Simulation summary

Within DFT (PBEsol), an isolated Mo adatom on Ru(0001) whose top layer contains Pb at a fraction of 1/4 (remark: the added element's arrangement is assumed) is found to have a minimum adatom–Ru distance at the TS of the lowest-barrier hop of 2.13 Å, a height h at the TS of the most favorable hop, above the top atom of the clean surface of 0.96 Å, a q_Bader at the saddle point of the easiest hop of 0.39 e and a magnitude of the adatom's Hirshfeld spin moment at the transition state of the lowest-barrier hop of 0.00 μ_B.
Within a collision-limit estimate on CCSD(T)//PBE0-D3(BJ), the gas-phase reaction RhF → Rh + F (remark: not checked against measurements; spin-orbit coupling is treated only roughly; a ground state's spin is unsure; the program warned about an electronic state) is found to have a log10 of an upper bound on the high-pressure rate constant in s⁻¹ at 200 °C of -31.8, a log10 of an upper bound on the high-pressure rate constant in s⁻¹ at 300 °C of -23.6 and a log10 of an upper bound on the high-pressure rate constant in s⁻¹ at 400 °C of -17.9.
An O atom (bonded to 2 In, 1 Ga and 1 Zn; 3.03 Å from the defect) at an O vacancy (charge 0; the missing O was bonded to 2 In and 1 Ga; nearest metals Ga at 1.9 Å, In at 1.9 Å, In at 2.4 Å, Zn at 3.3 Å and Zn at 3.4 Å) in amorphous InGaZnO4 with a low mass density of 4.75 g cm⁻³ was studied in LAK on r2SCAN geometries (remark: such values missed their lab check; a learned potential made the glass; the structure isn't a minimum in HSE06), where its oxygen-17 quadrupolar coupling C_Q equals -2.12 MHz.
Within DFT (r2SCAN), an O atom (bonded to 1 In, 1 Ga and 2 Zn; 2.95 Å from the defect) at an O vacancy holding one H (charge -1; as H on metal; the missing O was bonded to 1 Ga and 2 Zn; nearest metals Zn at 1.6 Å, Ga at 1.6 Å, Zn at 2.2 Å, Zn at 2.6 Å and In at 3.3 Å) in a-InGaZnO (In:Ga:Zn = 2:1:1) (remark: such values missed their lab check; a learned potential made the glass; the structure isn't a minimum in HSE06; it may ionize in a larger cell; metals trap two of the electrons, and in HSE06 such forms are almost never as stable as charge +1) is found to have an oxygen-17 quadrupolar coupling C_Q of 2.64 MHz and a quadrupole asymmetry parameter η of 0.62.
An O atom (neighbours Zn at 2.03 Å (which has 4 O), Zn at 2.09 Å (4 O), In at 2.20 Å (4 O), In at 2.20 Å (6 O); 4.89 Å from the defect) at an O vacancy holding one H (charge 0; as H on metal; the missing O was bonded to 2 In and 1 Zn; nearest metals Zn at 1.8 Å, In at 2.1 Å, In at 2.3 Å, In at 3.4 Å and Zn at 3.4 Å) in a-InGaZnO (In:Ga:Zn = 2:1:3) was studied in DFT (r2SCAN) (remark: a learned potential made the glass; it may ionize in a larger cell; this form is never the stable one in HSE06), where its N_s↑ − N_s↓ in the atom's PAW sphere equals 0.006 electrons and its p-projected spin density integrated over the atomic PAW sphere equals 0.053 electrons.
Within LAK on r2SCAN geometries, an O atom (bonded to 3 Ga; 3.08 Å from the defect) (the 3rd highest in coupling of 3 such) at an O vacancy (charge 0; the missing O was bonded to 3 Ga; nearest metals Ga at 1.3 Å, Ga at 1.8 Å, Ga at 1.9 Å, Ga at 3.2 Å and Ga at 3.4 Å) in amorphous Ga2O3 (remark: such values missed their lab check; a learned potential made the glass; includes a lasting rearrangement of the glass) is found to have an oxygen-17 quadrupolar coupling C_Q of 4.82 MHz.
Within DFT (PBEsol), Pt_6 on clean distorted-cubic TaN(100) (most stable structure located, not reacted with the substrate) (remark: the same calculation in r2SCAN+rVV10 missed its lab check; the program warned about an electronic state; a soft, vacancy-free slab, unlike the real crystal) is found to have an average binding energy per atom of the supported cluster, free-atom reference (positive = bound) of 5.98 eV.
CdCl2-type NiI2 was studied in rev-vdW-DF2 (remark: not checked against measurements; open d shells are described poorly without a U), where its formation enthalpy (from solid Ni and I₂ gas) equals -0.39 eV atom⁻¹.
The reaction C=C + HF → C(F)-CH of one molecule with one C=C bond in a-C:H with 36 at.% H (modeled as C96H54) (at one 1.35 Å bond picked as typical, with the attacked C bonded to 3 C, and the double bond's other C to 1 H and 2 C at angles of 120° and 124° to the bond, at the transition state) was studied in r2SCAN+rVV10 (remark: the glass is a bond-switching model), where its imaginary frequency ν‡ with the rest of the glass network frozen equals 695 cm⁻¹, its distance from the attacked C to the double bond's other C equals 1.44 Å, its separation between the C under attack and the incoming molecule's F equals 2.33 Å, its F(molecule)–H(transferred) distance equals 1.54 Å and its distance from the double bond's other C to the transferred H equals 1.17 Å.
Within LDA + Landauer transport, substitutional Mn on the Ru site at the Σ5(310)[001] symmetric tilt grain boundary of CsCl-type RuAl (solute concentration per unit boundary area: 1.18 nm⁻²) (remark: the same calculation in r2SCAN missed its lab check on pure metals' clean boundaries; what a magnetic solute adds depends strongly on the functional; may not be converged) is found to have a RA_↑ of 4.18 fΩ m² and a spin-down resistance-area product of 4.15 fΩ m².
Measurements on Mo2N (I41/amd) find a formation enthalpy of -81.9 kJ/mol (at 298 K, by combustion calorimetry). Mo2N (space group I4_1/amd, tetragonal) was studied in optB88-vdW//rev-vdW-DF2 (remark: not checked against measurements; has imaginary modes), where its formation enthalpy equals -0.38 eV atom⁻¹.
Within DFT (r2SCAN), a self-supporting film (orientation (111), thickness 1.07 nm) of NiAl (space group Pm-3m, cubic) (13 atomic planes, Al termination on each side, ordered N adsorption on the top surface at 7.1 atoms nm⁻²) is found to have a relaxed interlayer distance between layers 1 and 2 from the top of 1.070 Å, a relaxed interlayer distance between layers 2 and 3 from the top of 0.472 Å and a relaxed interlayer distance between layers 3 and 4 from the top of 0.978 Å.
Within ωB97M-V//PBE0-D3(BJ), the gas-phase reaction Al(CH3CH(CH3)O)Cl2 → Al(CH3CH(CH2)O)Cl + HCl (remark: not checked against measurements) is found to have a ΔH_r(T = 298 K) of 243.2 kJ/mol.
Within B2GP-PLYP-D3(BJ)//ωB97X-D3(BJ), Au(CO)⁺ formation from gas-phase AuCl(CO) (e⁻ + AuCl(CO) → Au(CO)⁺ + Cl + 2e⁻) (remark: not checked against measurements) is found to have a thermochemical threshold at 0 K of 12.20 eV.
O-site F in amorphous Ga-Zn mixed oxide ([Ga]:[Zn] = 1:5) (charge -1, as a fluoride ion, with two electrons trapped near it, with F bonded to Zn at 2.03 Å, Zn at 2.11 Å, Zn at 2.16 Å) was studied in DFT (r2SCAN) (remark: a learned potential made the glass), where its maximum harmonic wavenumber ν̃_max of the defect atoms, host held fixed equals 331 cm⁻¹ and its Bader charge q_Bader of that F equals -0.81 e.
Within r2SCAN+rVV10, a C atom (in C4H10Al; bonded to 3 H and C; one of 2 alike) of the adsorbed product of the step O-H* + AlEt3 → O-AlEt2* + C2H6 on non-crystalline HfO2 carrying 6.7 OH per nm² of surface (coverage 0.84 × 10¹⁴ cm⁻²) (remark: one small patch, and a learned potential made the glass; the product may have lower forms) is found to have a shortest C-H bond distance of 1.09 Å, a max. C-H bond distance of 1.10 Å, a r(C-C) of 1.54 Å and a height relative to the topmost heavy atom of the surface before adsorption of 2.1 Å.
CH3CH* → CH2CH* + H* on Rh(211) was studied in r2SCAN+rVV10//rev-vdW-DF2 (remark: not checked against measurements; the slab's lower magnetic state isn't used), where its Δ_rE for separately adsorbed species equals -0.31 eV.
An F atom (bonded to Si of the surface; one of 2 alike) of reacted HfF4 (split into F2Hf (on O) and 2 × F (on Si)) on dried amorphous SiO2 surface with strained, exposed Si and a free OH density of 1.4 nm⁻² (coverage 0.69 × 10¹⁴ cm⁻²) was studied in HSE06 ΔSCF on r2SCAN+rVV10 geometries (remark: not checked against measurements; one small patch, and a learned potential made the glass; the surface is metastable, as it has a lower form; other products may be lower), where its F 1s binding energy shift relative to F bonded to Hf in gas-phase HfF4 equals -0.26 eV.
gaseous SnH3Me (name: trihydrido(methyl)tin) was studied in PBE0-D3(BJ)//ωB97X-D3(BJ) (remark: not checked against measurements; the ion is at best metastable), where its electron affinity E(optimized neutral) − E(optimized anion) equals -0.53 eV and its vertical electron detachment energy of the anion equals 0.87 eV.
Within ωB97M-V//ωB97X-D3(BJ), the gas-phase dissociation Zn(OH)(iPr-amd)⁺ → Zn(OH) + iPr-amd⁺ (rearranged) (iPr-amd: N,N'-diisopropylacetamidinato) (remark: not checked against measurements) is found to have an energy change on dissociation at 0 K of 1.82 eV.
A Zn atom (bonded to 4 O; 3.50 Å from the defect) at an O vacancy holding two H (charge +2; as one H on metal and a hydroxyl; the missing O was bonded to 1 In and 3 Zn; nearest metals Zn at 1.9 Å, Zn at 2.0 Å, Zn at 2.4 Å, In at 2.6 Å and Ga at 3.1 Å) in amorphous In-Ga-Zn oxide (In:Ga:Zn = 1:1:4) was studied in LAK on r2SCAN geometries (remark: such values missed their lab check; a learned potential made the glass), where its electric quadrupole interaction constant C_Q(⁶⁷Zn) equals 19.6 MHz.
Within ωB97M-V//ωB97X-D3(BJ), electron-impact ion-pair formation from gas-phase WCl2Br2 giving WCl2Br⁺ and Br⁻ (remark: not checked against measurements; a ground state's spin is unsure) is found to have a thermochemical threshold at 0 K of 8.10 eV.
Within r2SCAN+rVV10, the reaction HF(g) → HF(surface, split or whole) on Si0.5Ge0.5(100)-(2×1), with one H on each dimer atom, after adsorbing 0.8 HF per nm² (1.23 nm² cell) (remark: this method missed its lab check on metals; a rebuilt layer, which a real surface needn't reach; one random arrangement of the alloy) is found to have a mean reaction energy between zero coverage and this coverage of -1.21 eV.
the gas-phase dissociative electron attachment e⁻ + Mo(allyl)(CO) → Mo(CO) + allyl⁻ was studied in PBE0-D3(BJ)//ωB97X-D3(BJ) (remark: not checked against measurements; a ground state's spin is unsure), where its thermochemical threshold at 0 K equals 2.46 eV.